With GGA-PBEsol, we obtain for rhombohedral TaTi2N3 in R32, no. 155 a mean density of states in a window of roughly ±0.2 eV centred on EF of 0.742 states/eV per atom, a Voigt–Reuss–Hill shear modulus of 190.7 GPa, a Young's modulus E in the Hill approximation of 472.9 GPa, an elastic stiffness coefficient c11 of 547.9 GPa, an elastic stiffness coefficient c12 of 188.4 GPa and an elastic stiffness coefficient c13 of 116.5 GPa.
With r²SCAN+D3(BJ), we obtain for HfSn2GeO8 in Cmm2 an average electron effective mass of 0.30 mₑ.
Calculations on tetragonal TiMoCu in P4/nmm, no. 129 ((100) plane strained biaxially by +1.5%) with TASK yield a calculated energy gap of 0.00 eV.
With HSE12, we obtain for cubic TiPtCu4 in F-43m, no. 216 a volume per atom of 12.8 A^3/atom.
With GGA-PBEsol, we obtain for tetragonal LaLuCu2O2Te2 in P4mm, no. 99 a heat of formation of -1.83 eV per atom.
Calculations on tetragonal CaPd2PSi in I4mm, no. 107 with LDA (remark: doubtful: it includes the strain energy of another functional's geometry) yield a heat of formation of -0.92 eV per atom.
Calculations on rhombohedral NaBiSe2 in R-3m, no. 166 with GGA-PBEsol (remark: without LO-TO splitting) yield an ω_max(Γ) of 166 1/cm.
With GGA-PBEsol, we obtain for cubic lithium phosphide in Pm-3n, no. 223 (remark: doubtful) a mean clamped-ion dielectric constant of 8.487 and a static refractive index n(0) averaged over directions of 2.913.
With HSE, we obtain for orthorhombic MgCu2SiS4 in Pmn21, no. 31 ((001) plane strained biaxially by +1.5%) a calculated smallest valence-to-conduction band gap at the same k-point of 3.013 eV. Experiment gives unstrained MgCu2SiS4 (orthorhombic, Pmn21) a band gap of 3.2 eV.
With LDA, we obtain for CuAu-ordered copper indium sulfide a volume per atom of 20.1 A^3/atom. When CuInS2 (I-42d) is measured, the volume is 21.22 Å³/atom (diffraction).
With GGA-PBEsol, we obtain for YAg2Al in P63/mmc (on the lattice of YPd2Al) a phonon-limited in-plane resistivity ρab at 300 K of 15.09 μΩ-cm, a phonon contribution to the c-axis resistivity at 300 K of 38.52 μΩ-cm, a dimensionless electron–phonon coupling λel-ph of 0.383 and an electronic mean free path at T = 300 K of 6.685 nm.
With r²SCAN+D3(BJ)-ATM+SOC, we obtain for monoclinic silver tetrachloroaurate in C2/c, no. 15 (+2% (001) biaxial strain, out-of-plane dimension fixed) a strain energy per atom of 1.864 meV per atom and a direction-averaged in-plane stress σip (positive for tension) of 0.561 GPa.